Computed values

PBEsol gives orthorhombic SrAuSb (Amm2) an atomic volume of 27.8 Å3/atom. In the lab, SrAuSb (P63/mmc) shows a volume of 27.40 Å³/atom (diffraction).

MACE-MPA-0 (machine-learned potential) gives cubic LaAg4In (F-43m) an atomic volume of 21.5 Å3/atom.

HSE06 gives orthorhombic PtCu (Pmma) an atomic volume of 13.6 Å3/atom.

optB88-vdW gives Td-WSe2 an atomic volume of 21.9 Å3/atom. Measurements on WSe2 (P63/mmc) find a volume of 20.15 Å³/atom (diffraction).